Computed values

TlPa3O8 (P-3m1) was studied in r²SCAN+rVV10, where its modulus of rigidity (G) equals 44 GPa and its Young's modulus of elasticity equals 114 GPa.

ReSiB(101) (I4mm) was studied in r2SCAN meta-GGA, where its surface energy per unit area equals 2.5 J/m^2.

CsRbSn₂O₃ (R-3m) was studied in HSE06 hybrid DFT, where its average volume per atom equals 25 Å^3/atom.

Rb₃SrIO₆ (C2/c) was studied in r2SCAN meta-GGA, where its average volume per atom equals 19 Å^3/atom.

Within r2SCAN meta-GGA, Pt₂B (Pnnm) is found to have a modulus of rigidity (G) of 63 GPa and a Young's modulus of elasticity of 173 GPa.

Mn₅NiPd₂₀I₂ (P4mm) was studied in r2SCAN meta-GGA, where its E_f equals -0.3 eV/atom.

Within r²SCAN+rVV10, In₃BiTe(001) (P2₁/m) is found to have a surface energy per unit area of 0.4 J/m^2.

Within r²SCAN+U ΔSCF, scaled to measurement, Ba₄Nb₂O₉ (P6₃/m) is found to have an estimated energy of the first Ce³⁺ 4f–5d absorption band of 3.06 eV.

ScZr2Pd2 (I4/mmm) was studied in r2SCAN meta-GGA, where its mass per unit volume equals 7.60 g/cm^3, its cohesion energy equals 5.37 eV/atom and its DOS(E_F) equals 0.601 per eV per atom.

Within r2SCAN meta-GGA, In7GaO12 (C2/c) is found to have an average volume per atom of 13 Å^3/atom.

cubic double perovskite Ba₂ScTaO₆ was studied in HSE06 hybrid DFT, where its calculated energy band gap equals 4.7 eV. Experiment gives it a band gap of 4.66 eV (powder, diffuse reflectance).

Within r2SCAN meta-GGA, the (11-1) facet of Dy₂O₂(O₂) (C2/m) is found to have a surface energy per unit area of 1.0 J/m^2.

Cu₄S₃(01-18) (R-3m) was studied in r2SCAN meta-GGA, where its WF equals 5.7 eV.

NaAg₂Mg₂Ga₃S₈ (P2) was studied in HSE06 hybrid DFT, where its average volume per atom equals 22 Å^3/atom.

Within r2SCAN meta-GGA, NiV3O6 (R-3) is found to have a mass per unit volume of 5.23 g/cm^3, a signed distance to the hull of all other phases (positive above) of 27 meV atom⁻¹, a cohesion energy of 5.93 eV/atom and a DOS(E_F) of 0.49 per eV per atom.

Within r²SCAN+rVV10, CsNi₄CuSnS₂ (P4/mmm) is found to have a mass per unit volume of 6.81 g/cm^3, a signed distance to the hull of all other phases (positive above) of 21 meV atom⁻¹, a cohesion energy of 4.30 eV/atom and a DOS(E_F) of 0.60 per eV per atom.